Simulation summary

Pb3Zn2S3Se2 (R3m); DFT-PBE; density ρ 6.295 g/cm³; average nearest-neighbor distance 2.626 Å; cell parameter a 3.994 Å; c-axis lattice parameter 57.64 Å; average distance from the Zn site to its 6 nearest neighbors 2.928 Å
tetragonal TaVO4 (P-421m), spins alternating (100) planes; DFT-PBEsol; density ρ 7.542 g/cm³; average nearest-neighbor distance 1.967 Å
orthorhombic Se (Pmma); DFT-PBE; density ρ 5.206 g/cm³; cell parameter a 8.468 Å; unit-cell edge length b 2.714 Å; average distance from the Se site to its 6 nearest neighbors 2.957 Å; vs measured: Se (metallic, P3121): density 4.79 g/cm³ (298 K)
monoclinic WSeO6 (P21); DFT-PBEsol; density ρ 5.680 g/cm³; average nearest-neighbor distance 1.731 Å; cell parameter a 4.094 Å; unit-cell edge length b 7.341 Å; c-axis lattice parameter 6.979 Å; β (conventional cell) 90.04 deg
orthorhombic GeSiSb2Cl2 (Pmm2); r2SCAN+D3(BJ); density ρ 3.901 g/cm³; average nearest-neighbor distance 2.441 Å; cell parameter a 3.893 Å; unit-cell edge length b 3.958 Å; c-axis lattice parameter 11.47 Å; average distance from the Sb site to its 2 nearest neighbors 2.570 Å
trigonal TaV2WCN3 (P3m1); DFT-PBE; density ρ 11.05 g/cm³; average nearest-neighbor distance 2.123 Å; cell parameter a 2.848 Å; c-axis lattice parameter 11.14 Å; average distance from the W site to its 6 nearest neighbors 2.185 Å
L12 Pt3In; DFT-PBEsol; density ρ 18.26 g/cm³; average nearest-neighbor distance 2.823 Å; cell parameter a 3.993 Å; average distance from the Pt site to its 12 nearest neighbors 2.823 Å; vs measured: density 18.33 g/cm³ (yixunite, given as specific gravity), a = 3.988 Å (diffraction)
hexagonal BaScGeH (P-6m2); DFT-PBEsol; density ρ 4.861 g/cm³; average nearest-neighbor distance 2.501 Å; cell parameter a 4.690 Å; c-axis lattice parameter 4.590 Å; mean first-shell distance ⟨R⟩ for the Sc site 2.295 Å
Ta3Hf4VSi8 (Pmm2); DFT-PBE; density ρ 9.539 g/cm³; average nearest-neighbor distance 2.623 Å; cell parameter a 3.604 Å; unit-cell edge length b 7.608 Å; c-axis lattice parameter 9.730 Å; average distance from the V site to its 10 nearest neighbors 2.733 Å
LaFe3Si2 (P6/mmm); DFT-PBEsol; density ρ 6.987 g/cm³; average nearest-neighbor distance 2.468 Å; cell parameter a 5.259 Å; c-axis lattice parameter 3.599 Å; average distance from the Fe site to its 8 nearest neighbors 2.492 Å
cubic CdTe, +1.6% uniaxial strain along [001]; DFT-PBE; density ρ 5.538 g/cm³; average nearest-neighbor distance 2.859 Å; shortest Te–neighbor distance in the first coordination shell 2.859 Å; longest Te bond length in the first coordination shell 2.859 Å; avg. transverse strain ε_T -0.617 %; vs measured: unstrained CdTe (cubic, F-43m): density 5.86 g/cm³
orthorhombic Hf3Al5 (Pmmm); DFT-PBEsol; density ρ 7.903 g/cm³; average nearest-neighbor distance 2.844 Å; cell parameter a 4.021 Å; unit-cell edge length b 4.152 Å; c-axis lattice parameter 8.438 Å; average distance from the Hf site to its 12 nearest neighbors 2.932 Å
trigonal Ta4WVC6 (P3m1); DFT-PBE; density ρ 13.24 g/cm³; average nearest-neighbor distance 2.196 Å; cell parameter a 3.132 Å; c-axis lattice parameter 15.21 Å; average distance from the V site to its 6 nearest neighbors 2.155 Å
trigonal Ga5BN4As2 (P3m1); DFT-r2SCAN; density ρ 5.800 g/cm³; average nearest-neighbor distance 1.943 Å; cell parameter a 3.335 Å; c-axis lattice parameter 16.80 Å; mean first-shell distance ⟨R⟩ for the B site 1.586 Å
BiBa2NbO6 (P4/mmm); DFT-PBEsol; density ρ 7.135 g/cm³; average nearest-neighbor distance 2.246 Å; cell parameter a 4.279 Å; c-axis lattice parameter 8.547 Å; average distance from the Bi site to its 6 nearest neighbors 2.213 Å
tetragonal SrCo2Ge2 (I4/mmm); DFT-PBEsol; density ρ 6.880 g/cm³; average nearest-neighbor distance 2.488 Å; cell parameter a 3.975 Å; c-axis lattice parameter 10.71 Å; average distance from the Sr site to its 16 nearest neighbors 3.259 Å; vs measured: a = 4.08, c = 10.65 Å